DFT results

We ran r²SCAN on Gd7YO12 (I212121) and found that its dω/dP of the highest-frequency phonon is 5.3 cm-1/GPa, its Grüneisen parameter of the highest-frequency mode is 1.34, its minimum of −∂ln ωi/∂ln V over modes with ωi ≥ 50 cm-1 is -1.0 and its B0 is 143 GPa.

We ran r²SCAN on tetragonal SrNi2Ge2 (strontium nickel germanide) (I4/mmm) and found that its dω/dP of the highest-frequency phonon is 2.7 cm-1/GPa, its Grüneisen parameter of the highest-frequency mode is 0.74, its minimum of −∂ln ωi/∂ln V over modes with ωi ≥ 50 cm-1 is 0.74 and its B0 is 69 GPa.

When orthorhombic TaNiTe5 (tantalum nickel telluride) (Cmcm) is calculated with r2SCAN+rVV10, the dω/dP of the highest-frequency phonon is 8.6 cm-1/GPa, the Grüneisen parameter of the highest-frequency mode is 1.14, the minimum of −∂ln ωi/∂ln V over modes with ωi ≥ 50 cm-1 is 0.1 and the B0 is 31 GPa.

We ran r²SCAN on monoclinic Sr3W2O9 (strontium tungsten oxide) (C2/c) and found that its dω/dP of the highest-frequency phonon is 4.6 cm-1/GPa, its Grüneisen parameter of the highest-frequency mode is 0.55 and its B0 is 106 GPa.

When B2 FeCo (Pm-3m) is calculated with r²SCAN, the dω/dP of the highest-frequency phonon is 2.4 cm-1/GPa, the Grüneisen parameter of the highest-frequency mode is 1.69, the minimum of −∂ln ωi/∂ln V over modes with ωi ≥ 50 cm-1 is 1.69 and the B0 is 199 GPa. In the lab, it shows a bulk modulus of 188 GPa (300 K).

When triclinic Bi6RuO12 (bismuth ruthenium oxide) (P-1) is calculated with r²SCAN, the dω/dP of the highest-frequency phonon is 1.3 cm-1/GPa, the Grüneisen parameter of the highest-frequency mode is 0.16, the minimum of −∂ln ωi/∂ln V over modes with ωi ≥ 50 cm-1 is -0.69 and the B0 is 79 GPa.

We ran r²SCAN on cubic Co2MnAl intermetallic (Fm-3m) and found that its dω/dP of the highest-frequency phonon is 3.0 cm-1/GPa, its Grüneisen parameter of the highest-frequency mode is 1.62, its minimum of −∂ln ωi/∂ln V over modes with ωi ≥ 50 cm-1 is 1.62 and its B0 is 195 GPa.

When cubic perovskite LiEuH3 is calculated with r²SCAN, the dω/dP of the highest-frequency phonon is 21.0 cm-1/GPa, the Grüneisen parameter of the highest-frequency mode is 0.88, the minimum of −∂ln ωi/∂ln V over modes with ωi ≥ 50 cm-1 is 0.88 and the B0 is 49 GPa.

We ran r²SCAN on triclinic ZnInGaSeS3 (P1) and found that its dω/dP of the highest-frequency phonon is 4.8 cm-1/GPa, its Grüneisen parameter of the highest-frequency mode is 0.59, its minimum of −∂ln ωi/∂ln V over modes with ωi ≥ 50 cm-1 is 0.0 and its B0 is 43 GPa.

We ran r²SCAN on orthorhombic EuIrGe2 (europium iridium germanide) (Cmcm) and found that its dω/dP of the highest-frequency phonon is 4.4 cm-1/GPa, its Grüneisen parameter of the highest-frequency mode is 1.70, its minimum of −∂ln ωi/∂ln V over modes with ωi ≥ 50 cm-1 is 0.0 and its B0 is 98 GPa.

We ran r²SCAN on cubic La3Ga5O12 (lanthanum gallium oxide) (Ia-3d) and found that its dω/dP of the highest-frequency phonon is 5.3 cm-1/GPa, its Grüneisen parameter of the highest-frequency mode is 1.23, its minimum of −∂ln ωi/∂ln V over modes with ωi ≥ 50 cm-1 is 0.4 and its B0 is 161 GPa.

We ran r²SCAN on Mo5B3 (I4/mcm) and found that its dω/dP of the highest-frequency phonon is 3.0 cm-1/GPa, its Grüneisen parameter of the highest-frequency mode is 1.47, its minimum of −∂ln ωi/∂ln V over modes with ωi ≥ 50 cm-1 is 1.11 and its B0 is 308 GPa.

When hexagonal Ti2ZnC (titanium zinc carbide) (P63/mmc) is calculated with r²SCAN, the dω/dP of the highest-frequency phonon is 3.8 cm-1/GPa, the Grüneisen parameter of the highest-frequency mode is 0.79, the minimum of −∂ln ωi/∂ln V over modes with ωi ≥ 50 cm-1 is 0.79 and the B0 is 131 GPa.

We ran r²SCAN on Ruddlesden-Popper Sr2HfO4 (I4/mmm) and found that its dω/dP of the highest-frequency phonon is 9.7 cm-1/GPa, its Grüneisen parameter of the highest-frequency mode is 2.10, its minimum of −∂ln ωi/∂ln V over modes with ωi ≥ 50 cm-1 is -0.51 and its B0 is 133 GPa.

When hexagonal ZnS (zinc sulfide) (P63mc) is calculated with r²SCAN, the dω/dP of the highest-frequency phonon is 4.8 cm-1/GPa, the Grüneisen parameter of the highest-frequency mode is 1.10, the minimum of −∂ln ωi/∂ln V over modes with ωi ≥ 50 cm-1 is -1.1 and the B0 is 79 GPa. Measurements on ZnS (cubic, F-43m) find a bulk modulus of 77.1 GPa.

We ran r²SCAN on cubic LaGaO3 (lanthanum gallium oxide) (Pm-3m) and found that its dω/dP of the highest-frequency phonon is 6.5 cm-1/GPa, its Grüneisen parameter of the highest-frequency mode is 1.98, its minimum of −∂ln ωi/∂ln V over modes with ωi ≥ 50 cm-1 is 1.17 and its B0 is 200 GPa. In the lab, LaGaO3 (Pnma) shows a bulk modulus of 165 GPa (second-order Birch-Murnaghan fit to published V-P data).

When tetragonal Y2CoGa8 intermetallic (P4/mmm) is calculated with r²SCAN, the dω/dP of the highest-frequency phonon is 5.5 cm-1/GPa, the Grüneisen parameter of the highest-frequency mode is 1.89, the minimum of −∂ln ωi/∂ln V over modes with ωi ≥ 50 cm-1 is 0.94 and the B0 is 85 GPa.

We ran r²SCAN on monoclinic AgO (silver oxide) (P21/c) and found that its dω/dP of the highest-frequency phonon is 1.0 cm-1/GPa, its Grüneisen parameter of the highest-frequency mode is 0.14, its minimum of −∂ln ωi/∂ln V over modes with ωi ≥ 50 cm-1 is -0.4 and its B0 is 73 GPa.

When tetragonal SrBe(OH)4 (I41/acd) is calculated with r²SCAN, the dω/dP of the highest-frequency phonon is -1.7 cm-1/GPa, the Grüneisen parameter of the highest-frequency mode is -0.02 and the B0 is 40 GPa.

When triclinic CaCrP2O7 (P-1) is calculated with r2SCAN+U, the dω/dP of the highest-frequency phonon is 5.8 cm-1/GPa, the Grüneisen parameter of the highest-frequency mode is 0.29 and the B0 is 60 GPa.

We ran r²SCAN on GdAg2In (Fm-3m) and found that its dω/dP of the highest-frequency phonon is 3.0 cm-1/GPa, its Grüneisen parameter of the highest-frequency mode is 1.90, its minimum of −∂ln ωi/∂ln V over modes with ωi ≥ 50 cm-1 is 1.9 and its B0 is 82 GPa.

When SrCuP (P63/mmc) is calculated with r²SCAN, the dω/dP of the highest-frequency phonon is 8.3 cm-1/GPa, the Grüneisen parameter of the highest-frequency mode is 2.24, the minimum of −∂ln ωi/∂ln V over modes with ωi ≥ 50 cm-1 is 0.84 and the B0 is 71 GPa.

When InPS4 (I-4) is calculated with r²SCAN, the dω/dP of the highest-frequency phonon is 6.8 cm-1/GPa, the Grüneisen parameter of the highest-frequency mode is 0.27, the minimum of −∂ln ωi/∂ln V over modes with ωi ≥ 50 cm-1 is 0.15 and the B0 is 21 GPa.

We ran r²SCAN on rutile-type IrO2 and found that its dω/dP of the highest-frequency phonon is 5.4 cm-1/GPa, its Grüneisen parameter of the highest-frequency mode is 2.09, its minimum of −∂ln ωi/∂ln V over modes with ωi ≥ 50 cm-1 is -3.27 and its B0 is 292 GPa.